Simulation summary

[MS2] Cs₂Rb₂Au₂HCl (P2/m, #10) (remark: doubtful: it includes the strain energy of another functional's geometry): energy of mixing ΔE_mix (reference states: Cs₄Au₂HCl and Rb₄Au₂HCl, both in space group P2/m) = 3.870 meV/atom
[r2SCAN+rVV10] NiC₂N₂Se₂ (C2/m, #12): harmonic average of the effective mass of holes over crystal directions = 0.655 mₑ, frequency of the highest optical mode at Γ in the computed cell = 2186 1/cm, largest atomic spin magnetic moment = 1.445 Bohr magnetons
[HSE06] Mg2Cd3SeTe4 (R3m), +1.6% biaxial strain in the (10-10) plane: volume = 33.9 Å³/atom
[LDA] CuGaGe (P4/nmm, #129): density of states N(E) averaged over approximately E_F ± 0.2 eV = 0.367 states/eV per atom
[PBEsol] beta-TeO₃: minimum optical phonon frequency ω_min at the Γ point (imaginary modes negative) = 197.6 1/cm, mean phonon thermal conductivity κ_ph at a temperature of 300 K = 48.80 W m⁻¹ K⁻¹, phonon thermal conductivity κ_ph in the plane normal to c at 300 K = 41.65 W m⁻¹ K⁻¹, lattice thermal conductivity parallel to c (300 K) = 63.11 W m⁻¹ K⁻¹, lattice thermal conductivity (κ_xx + κ_yy + κ_zz)/3 at 300 K with one isotope per element = 50.47 W m⁻¹ K⁻¹
[r2SCAN+rVV10] Ga4N2AsSb (Pmm2): volume = 18.0 Å³/atom
[PBEsol] LaYCo₂Ge₂Si₄ (Amm2, #38): elastic Debye temperature θ_D = 442.2 K
[SevenNet-0 (machine-learned potential)] ScZrF6 (Fm-3m): ΔH_f = -3.59 eV per atom
[HSE06] Sr3CaSe8 (P2): volume = 28.6 Å³/atom
[r2SCAN] ScGaN₂ (P3m1, #156), uniaxially strained by -3% along [11̄00]: minimum optical phonon frequency ω_min at the Γ point (imaginary modes negative) = 142.9 1/cm
[HSE06] NaRhO₂ (R3m, #160): volume = 11.0 Å³/atom [experiment: NaRhO2 (R-3m): volume 10.75 Å³/atom (diffraction)]
[SCAN] Hf₅S₃Se₅Te₂ (P3m1, #156) (remark: doubtful: it includes the strain energy of another functional's geometry): ΔH_f = -1.43 eV per atom
[HSE06] Hf₃ZnCd₂Ga₆ (C2/m, #12): volume = 17.6 Å³/atom
[HSE06+D3(BJ)] Pt₃Se₄Te₂ (P3m1, #156), at 2 gigapascals: volume = 19.8 Å³/atom
[r2SCAN] D1a WNi₄, uniaxially strained by +2.4% along [110]: density of states N(E) averaged over approximately E_F ± 0.2 eV = 0.848 states/eV per atom, strain energy per atom = 4.589 meV/atom, uniaxial stress (tension positive) = 5.507 GPa
[PET-OMAD-S (machine-learned potential)] HfZr3Ag2 (P4mm): minimum optical phonon frequency ω_min at the Γ point (imaginary modes negative) = 65.96 1/cm